## cubic ScMn2 in Fd-3m
PBEsol+DMFT results
maximum long-time d-shell magnetic moment in the paramagnetic phase: 0.657 μ_B
largest instantaneous d-shell moment m_inst: 2.164 μ_B
mass enhancement m*/m: 1.708

## SnO in Pca21, -1.5% uniaxial strain along [100]
DSH results
computed energy gap: 2.45 eV
measured: unstrained SnO (P4/nmm): band gap 0.7 eV (indirect, optical absorption)

## orthorhombic LiAgScAlSe4 in Ama2
PBEsol results
electron effective mass m*: 0.31 m_0

## cubic Au7Pb in Fm-3m
PBEsol results
remark: doubtful
θD from elastic constants: 111.1 K

## tetragonal MnFeCoPd in I-4m2
PBEsol results
remark: not the ground state
heat of formation: 0.13 eV atom⁻¹

## trigonal FeCo9Ni2 in P3m1
PBEsol results
a: 2.458 Å
c-axis lattice parameter: 23.98 Å
crystallographic density Dx: 9.318 g/cc
mean NN distance: 2.436 Å

## rhombohedral AlGa4NP4 in R3m
rMS-RPBEl results
mean atomic volume: 18.5 Å³/atom

## DyAuPb in F-43m
PBEsol+U results
net spin moment: 1.63 Bohr magnetons per atom

## Co2PdSe4 in P1, P1 order
r2SCAN+rVV10 results
remark: doubtful: it includes the strain energy of another functional's geometry
heat of formation: -0.29 eV atom⁻¹

## orthorhombic CoPt3 in Cmmm
r²SCAN results
mean atomic volume: 14.6 Å³/atom
measured: CoPt3 (Pm-3m): volume 14.06 Å³/atom (diffraction)

## tetragonal Ag2MoTe4 in I-42m
GW (G₀W₀@HSE06) results
computed Eg (direct): 1.065 eV

## Sc6PtTe2 in P-62m
PET-OMAD-S (machine-learned potential) results
mean atomic volume: 21.5 Å³/atom